Compound  Symmetry  Case  measured  Theory  Remark  Result
AuAlSb4O12  P2/m  -  -  PBE  -  shortest bond length from O to its first coordination sphere 1.972 angstrom; longest center-to-vertex distance in the O coordination polyhedron 2.249 angstrom
CaMoS2Cl  I-4m2  -  -  r²SCAN  -  near-Fermi-level density of states (DOS, window half-width ≈ 0.2 eV) 0.529 states/eV per atom
ordered Ba0.5Sr0.5TiO3  Fm-3m  -2.4% equibiaxial strain in (110)  -  rigid-ion Morse (force field)  -  volume per atom 12.1 Å3/atom
cubic perovskite barium titanate  -  under uniaxial strain of +2% in the [111] direction  unstrained BaTiO3 (Pm-3m): volume 12.86 Å³/atom (diffraction)  PET-MAD-S 1.6 (machine-learned potential)  -  volume per atom 12.9 Å3/atom
Ge3S4Se2  P-3m1  -  -  PBE+D3(BJ)  -  volume per atom 20.3 Å3/atom
ordered Cs0.5K0.5Br0.5I0.5  P4mm  -1% equibiaxial strain in (100)  -  PET-OMAD-S (machine-learned potential)  -  E_strain 0.512 meV atom⁻¹; average in-plane normal stress (+ tensile, − compressive) -0.167 GPa
CrHf4NbN6  P-3m1  under uniaxial strain of -1.2% in the [0001] direction  -  PBEsol  doubtful  E_strain 1.457 meV atom⁻¹
PbTi3O8  Cmmm  -  -  HSE06  -  calculated band gap 2.51 eV
TaNbO5  I4mm  -  -  PBE  -  calculated min. direct gap 1.335 eV
zinc indium telluride  I-4  P = 3 GPa  ZnIn2Te4 (I-4) at ambient pressure: smallest direct gap 1.87 eV (reflectivity)  PBE+D3(BJ)  -  calculated min. direct gap 0.899 eV
GePbO2  P4mm  -  -  r2SCAN+rVV10  doubtful: it includes the strain energy of another functional's geometry  E_form -1.26 eV/atom
Sc2YAlO6  P-6m2  -  -  PBEsol  -  volume per atom 12.2 Å3/atom
zinc-blende gallium antimonide  -  under uniaxial strain of -2.4% in the [001] direction  unstrained GaSb (zinc-blende, F-43m): band gap 0.68 eV (direct)  GW (G₀W₀@PBE)  -  calculated min. direct gap 0.959 eV
antiperovskite Co3InN  -  FM state  -  PBE  -  net spin moment 0.53 μB/atom
Ba2TiSnO6  P4/mmm  -  -  rigid-ion Morse (force field)  -  volume per atom 13.4 Å3/atom
cubic PbTiO3  Pm-3m  started as Pmmm  -  PBE0  doubtful: it includes the strain energy of another functional's geometry  energy relative to the P4mm phase 31.97 meV atom⁻¹
Rb2Sb2Co2O7  C2/m  -  -  PBE+U  -  lattice parameter along the a axis 10.12 angstrom; unit cell dimension b 5.967 angstrom; unit-cell parameter c 8.643 angstrom; angle between the a and c axes of the conventional cell 93.50 °
ordered Cd0.4Hg0.6Se0.4Te0.6  Imm2  -1.5% equibiaxial strain in (001)  -  PBE  -  E_strain 1.913 meV atom⁻¹; average in-plane normal stress (+ tensile, − compressive) -0.594 GPa
IrCoAl2  P4/mmm  +2% uniaxial strain along [110]  -  MACE-MPA-0 (machine-learned potential)  -  E_strain 4.670 meV atom⁻¹; σ_uniaxial (tensile > 0) 5.845 GPa
cadmium selenide  Fm-3m  -  bulk modulus 74 GPa (6-coordinate, high-pressure phase)  PET-OMAD-S (machine-learned potential)  -  K0 66 GPa
CoHf2  Fm-3m  -  -  SevenNet-0 (machine-learned potential)  -  volume per atom 19.7 Å3/atom
rock-salt SrO  Fm-3m  -  band gap 5.8 eV  HSE06@PBE  -  calculated band gap 5.03 eV
YLuO3  P3m1  +3.6% biaxial strain in the (0001) plane  -  PBE  -  lattice parameter along the a axis 3.748 angstrom; unit-cell parameter c 5.607 angstrom; density 7.593 g/cm3; longest center-to-vertex distance in the O coordination polyhedron 2.600 angstrom; strain along the (0001) plane normal -3.882 %
Ag4PdNiSn2  Pm  +2% biaxial strain in the (001) plane  -  PBEsol  -  volume per atom 16.9 Å3/atom
ordered GeS0.5Te0.5  Cm  -1% equibiaxial strain in (100)  -  GW (G₀W₀@PBE)  -  calculated min. direct gap 0.550 eV
HgCdTe2  Ima2  -  -  r2SCAN+rVV10  doubtful: it includes the strain energy of another functional's geometry  E_form -0.32 eV/atom
ordered Cu2Cd0.5Zn0.5SnS4  P-42m  +0.5% equibiaxial strain in (001)  -  PBEsol  -  lattice parameter along the a axis 5.479 angstrom; unit-cell parameter c 10.75 angstrom; density 4.763 g/cm3; mean nearest-neighbour (NN) spacing 2.321 angstrom; shortest bond length from Sn to its first coordination sphere 2.448 angstrom; longest center-to-vertex distance in the Sn coordination polyhedron 2.448 angstrom
γ-TiH  P42/mmc  -  -  LDA  -  near-Fermi-level density of states (DOS, window half-width ≈ 0.2 eV) 0.593 states/eV per atom; Fermi velocity averaged over the Fermi surface 2.571 10⁵ m/s
AgAsO2  C2  -  -  PBEsol  -  shortest bond length from Ag to its first coordination sphere 2.287 angstrom; longest center-to-vertex distance in the Ag coordination polyhedron 2.586 angstrom
WCo7  P4/mmm  -  -  PBEsol  -  near-Fermi-level density of states (DOS, window half-width ≈ 0.2 eV) 0.942 states/eV per atom; DOS spin polarization near EF -57.48 %; maximum atom-resolved spin moment 1.864 μB
ordered In0.5Al0.5N  P3m1  P = 3 GPa  In0.5Al0.5N (alloy, wurtzite, P63mc): optical gap 2.56 eV (film, sputtered on sapphire, degenerate n-type 10^20-10^21 cm-3, Burstein-Moss shifted)  GW (G₀W₀@PBE)  -  calculated min. direct gap 1.800 eV
B2 W0.5Mo0.5  -  -  -  EAM (force field)  -  elastic Debye temperature θD 405.5 K